Simulation summary

When AgLi (space group P-6m2) (using the LiPt cell parameters) is calculated with r²SCAN (remark: doubtful), the room-temperature resistivity is 5.8 uOhm cm.

We ran r²SCAN on rock-salt ZrC (space group Fm-3m) and found that its room-temperature resistivity is 18.1 uOhm cm. Experiment gives ZrC (Fm-3m) a resistivity of 64 μΩ cm (NaCl type (B1), 298 K).

We ran PBEsol on alpha-Pt2Si and found that its room-temperature resistivity is 4.2 uOhm cm. Experimentally, Pt2Si (I4/mmm) has a resistivity of 35.2 μΩ cm (film, 295 K, four-point probe).

We ran PBEsol on AlCuCoTa (space group P4mm) and found that its room-temperature resistivity is 25.3 uOhm cm.

When fcc Cu (under biaxial strain of +1.6% in the (001) plane) is calculated with r²SCAN, the room-temperature resistivity is 1.7 uOhm cm. Measurements on unstrained Cu (fcc, Fm-3m) find a resistivity of 1.72 μΩ cm (293 K).

We ran PBEsol on rock-salt TiN (space group Fm-3m) and found that its room-temperature resistivity is 14.2 uOhm cm. As measured, it has a resistivity of 25 μΩ cm (bulk).

We ran PBEsol on Ir2LaSi2 (space group I4/mmm) and found that its room-temperature resistivity is 22.2 uOhm cm.

When bcc K (at 2 GPa) is calculated with r²SCAN, the room-temperature resistivity is 2.3 uOhm cm. In the lab, K (Im-3m) at ambient pressure shows a resistivity of 6.1 μΩ cm (273 K, bulk metal).

We ran r²SCAN on Pt5La (space group P6/mmm) and found that its room-temperature resistivity is 23.0 uOhm cm.

We ran PBEsol on Al5RhTa2 (space group P4/mmm) (using the W2RhAl5 cell parameters) and found that its room-temperature resistivity is 42.6 uOhm cm.

When 2H-Ag (starting from hexagonal close packing) is calculated with r²SCAN, the room-temperature resistivity is 1.9 uOhm cm. In experiments on Ag (Fm-3m), the resistivity is 1.59 μΩ cm (DC).

We ran PBEsol on β-Sn (at 8 GPa) and found that its room-temperature resistivity is 5.9 uOhm cm. In experiments on Sn (I41/amd) at ambient pressure, the resistivity is 11.5 μΩ cm (polycrystal, 273 K, handbook value).